DFT results

compound; space group; system; theory; remark; result; measured
HfScP2; R-3m; -; GGA-PBEsol; -; "lowest optical phonon at the zone centre (negative if imaginary) 160.0 cm⁻¹; resistivity from phonons at 300 K (in the basal plane) 15.87 μΩ cm; resistivity from phonons at 300 K (along c) 17.14 μΩ cm; electron-phonon coupling constant λ 0.364; electrons' mean free path at 300 K 7.967 nm"; -
gamma-indium(II) selenide; -; under +3.38% shear between [1-100] and [11-20]; r2SCAN+D3(BJ); -; computed band gap 0.82 eV; unstrained InSe (R3m): band gap = 1.26 eV (300 K, Photoluminescence)
Ag2KCsO4; C2; ε_biax = -3% in the (001) plane, all other strains zero; GGA-PBEsol; -; static permittivity 6.6; -
InGa2AsSb2; Imm2; -; HISS; -; computed band gap 0.63 eV; -
SnCdSe2; P4/mmm; -; BEEF-vdW; doubtful; mean Fermi velocity 6.805 10⁵ m/s; -
MgHg2Te3; Imm2; at 2 GPa; HSE; -; lowest optical phonon at the zone centre (negative if imaginary) 22.64 cm⁻¹; -
AgLi3Ba4As4; Imm2; at the lattice parameters of Ba4Li3AgP4; HISS+SOC; -; computed smallest direct gap 1.512 eV; -
C49-titanium disilicide; -; +1.5% uniaxial strain parallel to [001]; rMS-RPBEl; -; "density of states within about 0.2 eV of the Fermi level 0.260 states/eV per atom; energy relative to the unstrained cell 2.703 meV/atom; uniaxial stress, positive in tension 4.082 GPa"; -